o-LiMnO2; HSE06; cell volume per atom 9 Å³ per atom [experiment: volume = 9.17 Å³/atom (diffraction)]
Sb2O3 (Cmc21); r2SCAN+rVV10; cell volume per atom 17 Å³ per atom [experiment: Sb2O3 (Fd-3m): volume = 17.17 Å³/atom (diffraction)]
Sr2TmTaO6 (P21/c); PBE; cell volume per atom 14 Å³ per atom [experiment: volume = 13.90 Å³/atom (diffraction)]
Na3Ga5O9 (C2); r2SCAN; cell volume per atom 11 Å³ per atom
Mg4Pt3H6 (Im-3m); r2SCAN; cell volume per atom 11 Å³ per atom
LiRh2B2 (Fddd); r2SCAN; cell volume per atom 13 Å³ per atom
MgHPO4 (P21); r2SCAN; cell volume per atom 10 Å³ per atom
HfCo5 (P6/mmm); PBE; cell volume per atom 13 Å³ per atom